At the r2SCAN, of the electrons alone, at long wavelengths level, antifluorite Na2S in Fm-3m, no. 225 shows a birefringence of 0.000 and a refractive index of 1.790.
According to r2SCAN, of the electrons alone, at long wavelengths, Na2HgI4 in I-42m, no. 121 has a birefringence of 0.128 and a refractive index of 1.888.
At the r2SCAN, of the electrons alone, at long wavelengths level, K4Li3Be3(BF4)F12 in P-43n, no. 218 shows a birefringence of 0.000 and a refractive index of 1.314.
According to r2SCAN, of the electrons alone, at long wavelengths, TlAgCdSe2 in I-4m2, no. 119 has a birefringence of 0.009 and a refractive index of 3.072.
According to r2SCAN, of the electrons alone, SbSeI in C2/m, no. 12 has a birefringence of 0.969 and a refractive index of 3.010.
According to HSE06, of the electrons alone, at long wavelengths, Sc(CN2)F in C2/c has a birefringence of 0.639 and a refractive index of 1.819.
At the HSE06, of the electrons alone, at long wavelengths level, AuSiP in R3m, no. 160 shows a birefringence of 0.103 and a refractive index of 3.330.
According to r2SCAN, of the electrons alone, at long wavelengths, TlScTe2 in R-3m has a birefringence of 0.116 and a refractive index of 3.323.
According to r2SCAN, of the electrons alone, at long wavelengths, TlAlS2 in C2/c, no. 15 has a birefringence of 0.048 and a refractive index of 2.387.
At the r2SCAN, of the electrons alone, at long wavelengths level, Na2NiP2 in Cmcm, no. 63 shows a birefringence of 2.263 and a refractive index of 3.833.
At the HSE06, of the electrons alone, at long wavelengths level, zinc-blende BP in F-43m shows a birefringence of 0.000 and a refractive index of 2.890. As measured, it has a refractive index of 3.34 (at 458 nm, 298 K, Brewster angle).
At the r2SCAN, of the electrons alone, at long wavelengths level, PbBrCl3 in P21/c, no. 14 shows a birefringence of 0.588 and a refractive index of 2.124.
According to r2SCAN, of the electrons alone, at long wavelengths, LaBi3S6 in P21/c, no. 14 has a birefringence of 0.359 and a refractive index of 3.257.
According to r2SCAN, of the electrons alone, at long wavelengths, KSbF6 in R-3, no. 148 has a birefringence of 0.014 and a refractive index of 1.436.
At the r2SCAN, of the electrons alone level, CaV2O6 in C2/m, no. 12 shows a birefringence of 0.241 and a refractive index of 1.982.
According to r2SCAN, of the electrons alone, at long wavelengths, LaInTe2 in R-3m, no. 166 has a birefringence of 0.123 and a refractive index of 3.135.
According to r2SCAN, of the electrons alone, LaTeBr in Pmmn has a birefringence of 0.508 and a refractive index of 2.273.
At the HSE06, of the electrons alone, at long wavelengths level, TlAlF4 in Cmcm, no. 63 shows a birefringence of 0.110 and a refractive index of 1.572.
At the r2SCAN, of the electrons alone, at long wavelengths level, NaBeBr3 in C2/c shows a birefringence of 0.022 and a refractive index of 1.728.
According to HSE06, of the electrons alone, at long wavelengths, BeCN2 in I-4m2, no. 119 has a birefringence of 0.638 and a refractive index of 1.854.
At the r2SCAN+U, of the electrons alone, at long wavelengths level, O2-LiCoO2 shows a birefringence of 0.530 and a refractive index of 2.300.
At the r2SCAN, of the electrons alone, at long wavelengths level, Na2ZrO3 in C2/m, no. 12 shows a birefringence of 0.196 and a refractive index of 1.840. In experiments on Na2ZrO3 (C2/c), the refractive index is 1.8 (at 589 nm, greatest principal value).
At the r2SCAN, of the electrons alone level, tetragonal BaCu2S2 shows a birefringence of 0.113 and a refractive index of 2.908.
According to r2SCAN, of the electrons alone, TlAsTe2 in R-3m has a birefringence of 0.057 and a refractive index of 5.829.
According to r2SCAN, of the electrons alone, at long wavelengths, ZrBr2Cl2 in Cmmm, no. 65 has a birefringence of 0.283 and a refractive index of 1.957.
According to r2SCAN, of the electrons alone, at long wavelengths, K2PtCl4 in P4/mmm, no. 123 has a birefringence of 0.116.
According to r2SCAN, of the electrons alone, BN in F-43m has a birefringence of 0.000 and a refractive index of 2.109. In the lab, it shows a refractive index of 2.117 (cubic (zincblende), at 589 nm, 300 K). In the lab, BN (hexagonal layered (hBN), P63/mmc) shows a size of the birefringence of 0.9 (single crystal, at 250 nm, optically negative, imaging spectroscopic ellipsometry).
At the HSE06, of the electrons alone, at long wavelengths level, LiLuO2 in R-3m, no. 166 shows a birefringence of 0.178 and a refractive index of 1.872.
According to r2SCAN, of the electrons alone, at long wavelengths, Bi2O2(C4O4) in C2/m has a birefringence of 0.333 and a refractive index of 2.087.
According to r2SCAN, of the electrons alone, PbI2 in Pnma, no. 62 has a birefringence of 0.042 and a refractive index of 2.512. Measurements on PbI2 (P-3m1) find a refractive index of 2.7.
According to r2SCAN, of the electrons alone, at long wavelengths, VO2(ClO2) in P21, no. 4 has a birefringence of 0.473 and a refractive index of 2.135.
According to r2SCAN, of the electrons alone, at long wavelengths, Na2BeF4 in Pnma, no. 62 has a birefringence of 0.003 and a refractive index of 1.341.